DFT results

When TiFe2Co2Au (space group Imm2) (-1% biaxial strain in the (001) plane) is calculated with MVS (remark: doubtful), the magnetic moment is 1.21 μ_B/atom. We ran r2SCAN on Al4NAs2Sb (space group I-42m) (at 0.5 GPa) and found that its lowest optical phonon frequency at Γ (imaginary shown as negative) is 108.5 1/cm. We ran PBEsol on SiGe (space group P-6m2) (+3.6% shear strain between [0001] and [11-20]) and found that its lowest optical phonon frequency at Γ (imaginary shown as negative) is 59.97 1/cm. When orthorhombic WO2Cl2 (space group Pmc21, orthorhombic) is calculated with HSE06, the calculated E_gap is 3.24 eV. In experiments on WO2Cl2 (Cc), the band gap is 2.8 eV (UV-vis diffuse reflectance). We ran rev-vdW-DF2 on orthorhombic PdNiAuIn (space group Pmmm, orthorhombic) and found that its density of states within about 0.2 eV of the Fermi energy is 0.272 states/eV per atom. When orthorhombic Cd4SnSe5 (space group Imm2, orthorhombic) is calculated with DD-r2SCANH, the calculated E_gap is 1.90 eV. When monoclinic PNO (space group Cc, monoclinic) ((001) in-plane biaxial strain of +3%) is calculated with PBEsol, the mean atomic volume is 13.3 A^3/atom. When orthorhombic NbAu5 (space group Cmmm, orthorhombic) ([001] axis strained by -2.4%, remaining dimensions unchanged) is calculated with PBEsol (remark: without LO-TO splitting), the highest phonon wavenumber at q = 0 (without LO–TO splitting) is 182 1/cm.